r2SCAN+SOC predicts that orthorhombic Zr₃Mg [Fmmm] has an average DOS within approximately ±0.4 eV of the Fermi level of 0.947 states/eV per atom.
HSE06 gives Al3NiPt4 [I4/mmm] an average DOS within approximately ±0.4 eV of the Fermi level of 0.302 states/eV per atom, a Hill-averaged shear modulus GH of 84.99 GPa, an E_VRH of 225.7 GPa, an ω_max(Γ) of the simulation cell of 348.8 cm^-1, a Poisson's ratio (Hill) of 0.328 and a polycrystalline longitudinal sound velocity of 4.901 km s⁻¹.
r2SCAN+SOC predicts that tetragonal InZn₂Y₃ [P4/mmm] has an average DOS within approximately ±0.4 eV of the Fermi level of 0.660 states/eV per atom.
PBEsol predicts that orthorhombic Ta₂NbHfGe₂ [Cmcm] (10 GPa) has an average DOS within approximately ±0.4 eV of the Fermi level of 0.457 states/eV per atom.
SOGGA predicts that SrCd2GeSi [Fmm2] has an average DOS within approximately ±0.4 eV of the Fermi level of 0.354 states/eV per atom.
TPSS gives orthorhombic MoTiSi₄C₆ [Pmm2] an average DOS within approximately ±0.4 eV of the Fermi level of 0.235 states/eV per atom.
LDA predicts that WC-type molybdenum mononitride [P-6m2] has an average DOS within approximately ±0.4 eV of the Fermi level of 0.553 states/eV per atom.
optB88-vdW gives orthorhombic VTa₂N₃ [Ima2] an average DOS within approximately ±0.4 eV of the Fermi level of 0.266 states/eV per atom.
PBEsol+SOC predicts that tetragonal VLaNaO₄ [P4/nmm] (remark: not the ground state) has an average DOS within approximately ±0.4 eV of the Fermi level of 0.429 states/eV per atom, a largest single-site spin moment (m_max) of 0.740 Bohr magnetons and a largest absolute orbital contribution to an atom's magnetic moment of 0.041 Bohr magnetons.
PBEsol gives tetragonal ZrTaSi [I4/mmm] (remark: doubtful: it relaxed to a cell whose proportions differ from the given one's by over 8%) an average DOS within approximately ±0.4 eV of the Fermi level of 0.598 states/eV per atom and an ω_max(Γ) of the simulation cell of 396.7 cm^-1.
r2SCAN+rVV10 gives tetragonal PdNiSi₄ [P4/mmm] an average DOS within approximately ±0.4 eV of the Fermi level of 0.273 states/eV per atom.
HISS predicts that ScInZr4N6 [C2/m] has an average DOS within approximately ±0.4 eV of the Fermi level of 0.161 states/eV per atom and a mixing enthalpy with respect to P-3m1 ScZr₂N₃ and P-3m1 InZr₂N₃ of 15.43 meV/atom.
sX-LDA gives tetragonal PbGeTe₄ [I422] an average DOS within approximately ±0.4 eV of the Fermi level of 0.156 states/eV per atom.
r2SCAN+SOC predicts that tetragonal V₂ZrN₃ [P4/nmm] has an average DOS within approximately ±0.4 eV of the Fermi level of 0.694 states/eV per atom.
HISS predicts that monoclinic Sn₂RuMn₅Sc₄ [C2/m] has an average DOS within approximately ±0.4 eV of the Fermi level of 0.422 states/eV per atom, a spin polarisation in the vicinity of the Fermi level of -29.31 % and a largest single-site spin moment (m_max) of 4.225 Bohr magnetons.
HSE06 gives triclinic PtNiV₁₀ [P-1] an average DOS within approximately ±0.4 eV of the Fermi level of 0.636 states/eV per atom.
mTASK gives Fe2InB2 [Cmmm] an average DOS within approximately ±0.4 eV of the Fermi level of 0.373 states/eV per atom and a largest single-site spin moment (m_max) of 2.103 Bohr magnetons.
PBEsol+SOC gives cubic Ir₃Cr [Pm-3m] an average DOS within approximately ±0.4 eV of the Fermi level of 0.801 states/eV per atom, a largest single-site spin moment (m_max) of 1.661 Bohr magnetons and a largest absolute orbital contribution to an atom's magnetic moment of 0.051 Bohr magnetons.
HSE12 predicts that cubic iron monosilicide (FeSi) [Pm-3m] has an average DOS within approximately ±0.4 eV of the Fermi level of 0.045 states/eV per atom.
LDA (VWN) gives Mg4Sc3Ag [Im-3m] an average DOS within approximately ±0.4 eV of the Fermi level of 0.928 states/eV per atom.
r2SCAN gives HfTaNbAu [I4/mmm] an average DOS within approximately ±0.4 eV of the Fermi level of 0.815 states/eV per atom, an ω_max(Γ) of the simulation cell of 219.0 cm^-1 and a mixing enthalpy with respect to P4/mmm Ta₂NbAu and P4/mmm Hf₂NbAu of -8.611 meV/atom.
PBEsol+D3(BJ) predicts that monoclinic SnCu [P2/m] has an average DOS within approximately ±0.4 eV of the Fermi level of 0.385 states/eV per atom.
HSE06 gives Pd5Sn7 [I4mm] (-3% uniaxial strain along [100]) an average DOS within approximately ±0.4 eV of the Fermi level of 0.292 states/eV per atom, an E(ε) − E(0) of 5.872 meV/atom and a σ_uniaxial (tensile > 0) of -3.042 GPa.
HSE06 gives cubic triiron tetraselenide (Fe₃Se₄) [Fd-3m] (5 GPa) (remark: doubtful: the cell isn't fully relaxed) an average DOS within approximately ±0.4 eV of the Fermi level of 0.283 states/eV per atom, a spin polarisation in the vicinity of the Fermi level of 57.32 % and a largest single-site spin moment (m_max) of 3.851 Bohr magnetons. In the lab, Fe3Se4 (monoclinic Cr3S4 type, C2/m) at ambient pressure shows an ordered moment of 2.89 μB (powder, for Fe, 4.2 K, neutron diffraction).